| Formula | Space group | Case | Theory | Result | experiment |
|---|---|---|---|---|---|
| trirutile CoTa2O6 | - | - | SCAN | computed band gap 1.8 eV | optical gap 3.22 eV (taking the gap as direct, at an unstated temperature, by diffuse reflectance, on a powder) |
| TaNb2B2 | P4/mbm, No. 127 | +4.5% (001) biaxial strain | r2SCAN meta-GGA | computed band gap 0.0 eV | - |
| NiO | - | sheet | revPBE | electron work function 4.8 eV | - |
| Ca3LaGe8 | P-4m2, No. 115 | +0.5% (100) biaxial strain | PW91 | mean density of states in a window of roughly ±0.4 eV centred on E_F 0.316 states/eV per atom | - |
| ordered AlIn0.5Ga0.5O3 | R3, No. 146 | -1% (0001) biaxial strain | SevenNet-0 (machine-learned potential) | total energy per atom referenced to zero strain 2.705 meV/atom; mean in-plane stress (negative in compression) -4.385 GPa | - |
| Bi4Ti3O12 | C2/m | - | DFT-LDA | electron band mass 0.43 m0 | - |
| KCu3MnS4 | P-43m | +1.5% biaxial strain in the (001) plane | DFT-LDA | magnetic moment per atom 0.3 μ_B/atom | - |
| CdZn3S4 | P-43m | - | GLLB-SC | computed min. direct gap 3.243 eV | Cd0.25Zn0.75S (alloy, P63mc): band gap 3.2 eV (film, optical absorption) |